Computed values

PbSc2Br4Cl4 (space group C2/m); rev-vdW-DF2; volume 29.7 Å³ per atom
Ca(OH)2 (space group P21/c); r²SCAN+rVV10; volume 9.3 Å³ per atom [observed: Ca(OH)2 (P-3m1): volume = 10.84 Å³/atom (83 K, diffraction)]
CuInHfS<sub>3</sub> (space group Cmcm); GGA-PBE; volume 21.4 Å³ per atom
Pd<sub>9</sub>HgTlPb (space group I4mm); r²SCAN; volume 16.5 Å³ per atom